formula  space group  case  functional  result  lab value
BaSi4O9  P-6c2  -  PBEsol+U  calculated width of the largest electronic gap close to E_F 4.392 eV; calculated energy separation between the highest filled and lowest empty states 4.392 eV  -
Sr2TeI2  P-3m1  selenium-for-tellurium substitution (SeTe), 1 of 7 replaced  HSE06+D3(BJ)  calculated width of the largest electronic gap close to E_F 3.562 eV; calculated energy separation between the highest filled and lowest empty states 3.562 eV  -
BeGePAs  Cc  -  DD-RSH-CAM  calculated width of the largest electronic gap close to E_F 1.432 eV; calculated energy separation between the highest filled and lowest empty states 1.432 eV  -
RaCuB2O5  C2  aluminum-for-copper substitution (AlCu), 20% Al doping  PBEsol  calculated width of the largest electronic gap close to E_F 1.756 eV; calculated energy separation between the highest filled and lowest empty states 0.000 eV  -
Bi2MoO6  P42/mnm  phosphorus-for-bismuth substitution (PBi), 1 of 8 replaced  HISS  calculated width of the largest electronic gap close to E_F 2.201 eV; calculated energy separation between the highest filled and lowest empty states 2.201 eV  undoped Bi2MoO6 (orthorhombic Aurivillius, Pca21): band gap = 2.54 eV (powder, UV-vis diffuse reflectance)
KPO2F2  Pnma  neutral P vacancy, 24-atom cell  HSE06  calculated width of the largest electronic gap close to E_F 3.720 eV; calculated energy separation between the highest filled and lowest empty states 3.720 eV; M_tot per cell 3 μB; largest single-site spin moment (m_max) 0.671 μB  -
antifluorite lithium oxide  -  selenium-for-lithium substitution (SeLi), 1 of 16 replaced  HSE06  calculated width of the largest electronic gap close to E_F 2.525 eV; calculated energy separation between the highest filled and lowest empty states 1.145 eV; M_tot per cell 1 μB; largest single-site spin moment (m_max) 0.274 μB  undoped Li2O (Fm-3m): band gap = 8.0 eV (single crystal)
Ga2SeS  R-3m  -  r2SCAN+D3(BJ)  calculated width of the largest electronic gap close to E_F 1.475 eV; calculated energy separation between the highest filled and lowest empty states 1.475 eV  -
SrCa4S5  C2/m  neutral S vacancy (next to 5 Ca and 1 Sr), 30-atom cell  HSE06  calculated width of the largest electronic gap close to E_F 2.500 eV; calculated energy separation between the highest filled and lowest empty states 0.826 eV  -
LaBi2AlO6  R3  strontium-for-lanthanum substitution (SrLa), 1 of 4 replaced  LDA  calculated width of the largest electronic gap close to E_F 2.168 eV; calculated energy separation between the highest filled and lowest empty states 0.098 eV  -
Sc2In3GaN6  P3m1  neutral Ga-on-In antisite (site 1 of 3), 36-atom cell  mBJ  calculated width of the largest electronic gap close to E_F 2.460 eV; calculated energy separation between the highest filled and lowest empty states 2.460 eV  -
CuGa3Al2O8  Imm2  nitrogen-for-oxygen substitution (NO) (next to 2 Al and 2 Ga), 1 of 16 replaced  rMS-RPBEl  calculated width of the largest electronic gap close to E_F 0.590 eV; calculated energy separation between the highest filled and lowest empty states 0.000 eV  -
Ge2Si  Cm  -  HSE06  calculated width of the largest electronic gap close to E_F 0.807 eV; calculated energy separation between the highest filled and lowest empty states 0.807 eV  -
CdBiS2Cl  C2/m  neutral interstitial chlorine (Cl_i), supercell of 30 atoms  HSE06  calculated width of the largest electronic gap close to E_F 1.851 eV; calculated energy separation between the highest filled and lowest empty states 0.000 eV  -
InF3 (indium fluoride)  R-3c  at a (0001) biaxial strain of -1.5%  LAK  calculated width of the largest electronic gap close to E_F 5.261 eV; calculated energy separation between the highest filled and lowest empty states 5.261 eV  unstrained InF3 (R-3c): band gap = 8.2 eV
Cs2KRhF6  Fm-3m  -  GW (G0W0 from HSE06)  calculated width of the largest electronic gap close to E_F 7.036 eV; calculated energy separation between the highest filled and lowest empty states 7.036 eV  -